## GaHg$_2$AgTe$_4$ [I$\bar{4}$2m], ε$_{biax}$ = -1.2% in the (001) plane
PBEsol+D3 results
total energy per atom referenced to zero strain: 1.273 meV atom⁻¹
average in-plane stress (σ$_{xx}$ + σ$_{yy}$)/2 (tensile > 0): -0.515 GPa

## YGa [Cmcm]
DFT-PBEsol results
mean atomic volume: 23.2 A^3/atom
experiment: volume = 23.79 Å³/atom (diffraction)

## Cd$_3$ZnAs$_4$P$_4$ [P1]
DFT (r2SCAN) results
hole effective mass (harmonic mean over directions): 0.230 mₑ
highest Γ-point phonon frequency of the simulation cell: 372.3 cm⁻¹
CdAsP–ZnAsP mixing energy (I212121 endmembers as reference): 5.193 meV atom⁻¹

## KAsTe2 [R3m]
DFT (LDA) results
mean atomic volume: 30.0 A^3/atom